Calculated properties

formula; symmetry; case; functional; result; measured
ordered InP₀.₄As₀.₆; Cm; -; hybrid DFT (HSE06); "unit cell dimension a 14.13 angstrom; cell length b 4.262 angstrom; c-axis lattice parameter 10.43 angstrom; theoretical density 5.230 g/cm^3; mean nearest-neighbour distance 2.584 angstrom; conventional unit cell angle β 119.5 deg"; -
MgCd₃Hg₂Te₆; P3m1; -; DFT (r2SCAN); "unit cell dimension a 4.628 angstrom; c-axis lattice parameter 22.73 angstrom; theoretical density 6.020 g/cm^3; mean nearest-neighbour distance 2.832 angstrom; shortest Hg nearest-neighbour distance 2.841 angstrom; first-shell Hg bond distance (max.) 2.854 angstrom"; -
YGe3; Cmcm; +2.4% biaxial strain in the (010) plane; DFT (PBEsol); "unit cell dimension a 4.086 angstrom; cell length b 20.38 angstrom; c-axis lattice parameter 3.969 angstrom; theoretical density 6.166 g/cm^3; mean nearest-neighbour distance 2.626 angstrom; shortest Y nearest-neighbour distance 2.967 angstrom"; -
ThNF; R-3m; +2.25% biaxial strain in the (0001) plane; hybrid DFT (HSE06); "unit cell dimension a 4.087 angstrom; c-axis lattice parameter 19.93 angstrom; theoretical density 9.162 g/cm^3; mean nearest-neighbour distance 2.410 angstrom; first-shell F bond distance (max.) 2.922 angstrom; strain perpendicular to the (0001) plane -1.867 %"; unstrained ThNF (R-3m): a = 4.009, c = 20.239 Å
Mg₂Cd₃SSe₄; Imm2; -; DFT (r2SCAN); "unit cell dimension a 4.251 angstrom; cell length b 21.21 angstrom; c-axis lattice parameter 6.007 angstrom; theoretical density 4.500 g/cm^3; mean nearest-neighbour distance 2.563 angstrom"; -
Hf2PdSi2; Immm; -; DFT (r2SCAN); "unit cell dimension a 3.792 angstrom; cell length b 5.371 angstrom; c-axis lattice parameter 8.089 angstrom; theoretical density 10.47 g/cm^3; mean nearest-neighbour distance 2.534 angstrom"; -
MgZrFe₄; F4̄3m; -; DFT (r2SCAN); "unit cell dimension a 7.015 angstrom; theoretical density 6.520 g/cm^3; mean nearest-neighbour distance 2.612 angstrom"; -
Sr₂MgTeO₆; C2/m; -; DFT (r2SCAN); "unit cell dimension a 9.693 angstrom; cell length b 5.596 angstrom; c-axis lattice parameter 5.630 angstrom; theoretical density 5.646 g/cm^3; mean nearest-neighbour distance 2.063 angstrom; conventional unit cell angle β 125.4 deg"; -